formula & space group & case & method & remark & result & experimental value \\
\hline
ordered Sn$_{0.5}$Si$_{0.5}$C$_{2}$ & P3m1, #156 & - & MACE-MPA-0 (machine-learned potential) & - & c$_{11}$ 293.5 GPa; c$_{12}$ 156.9 GPa; c$_{13}$ 80.06 GPa; c$_{33}$ 369.6 GPa; c$_{44}$ -331.3 GPa & - \\
Ni$_{4}$AuCuSn$_{2}$ & R$\bar{3}$m, #166 & - & PET-OMat-S (machine-learned potential) & - & c$_{11}$ 228.2 GPa; c$_{12}$ 119.8 GPa; c$_{13}$ 99.84 GPa; c$_{33}$ 228.3 GPa; c$_{44}$ 23.95 GPa & - \\
AuCu$_{2}$Sn & F$\bar{4}$3m, #216 & - & SevenNet-l3i5 (machine-learned potential) & - & c$_{11}$ 83.38 GPa; c$_{12}$ 113.4 GPa; c$_{44}$ -3.74 GPa & - \\
In & Im-3m & - & PET-OMat-S (machine-learned potential) & - & c$_{11}$ 43.31 GPa; c$_{12}$ 35.21 GPa; c$_{44}$ -0.10 GPa & - \\
SbGaS$_{3}$ & R3c, #161 & at 0.5 GPa & PET-OMAD-S (machine-learned potential) & - & c$_{11}$ 87.28 GPa; c$_{12}$ 71.14 GPa; c$_{13}$ 29.48 GPa; c$_{33}$ 68.97 GPa; c$_{44}$ 8.27 GPa & - \\
Cu & Fm-3m & - & PBE & doubtful & c$_{11}$ 173.0 GPa; c$_{12}$ 120.8 GPa; isotropic Poisson ratio (VRH) 0.338; v$_{L}$ (polycrystal) 4.830 km s⁻¹ & C11 = 168.4 GPa (fcc), C12 = 121.4 GPa (single crystal, 300 K), Poisson's ratio = 0.34 (fcc, 298 K), longitudinal speed of sound = 4.6 km/s (commercially pure copper M2) \\
TbCdAs & P$\bar{6}$m2, #187 & - & MACE-MPA-0 (machine-learned potential) & - & c$_{11}$ 86.78 GPa; c$_{12}$ 102.3 GPa; c$_{13}$ 41.00 GPa; c$_{33}$ 110.0 GPa; c$_{44}$ 37.41 GPa & - \\
Na2PbSnO4 & P-6m2 & - & SevenNet-l3i5 (machine-learned potential) & - & c$_{11}$ 83.74 GPa; c$_{12}$ 84.31 GPa; c$_{13}$ 22.63 GPa; c$_{33}$ 133.8 GPa; c$_{44}$ 31.56 GPa & - \\
Nb$_{3}$Si & Pm$\bar{3}$m, #221 & - & PBE & doubtful: the cell is unstable against strain in DFT & c$_{11}$ 114.0 GPa; c$_{12}$ 210.2 GPa; c$_{44}$ 71.39 GPa & - \\
Ta$_{4}$Al$_{3}$Ru & Im$\bar{3}$m, #229 & at the lattice parameters of Sc$_{4}$Al$_{3}$Ru & PET-OMat-S (machine-learned potential) & - & c$_{11}$ 13.13 GPa; c$_{12}$ 163.2 GPa; c$_{44}$ 4.16 GPa & - \\
TaNb$_{2}$P$_{3}$ & I4/mmm, #139 & - & PET-MAD-S 1.6 (machine-learned potential) & - & c$_{11}$ 249.3 GPa; c$_{12}$ 157.2 GPa; c$_{13}$ 96.58 GPa; c$_{33}$ 180.7 GPa; c$_{44}$ -62.56 GPa & - \\
SrHgBi & P63/mmc & - & PET-OMAD-S (machine-learned potential) & - & c$_{11}$ 56.19 GPa; c$_{12}$ 57.34 GPa; c$_{13}$ 14.72 GPa; c$_{33}$ 33.20 GPa; c$_{44}$ 12.63 GPa & - \\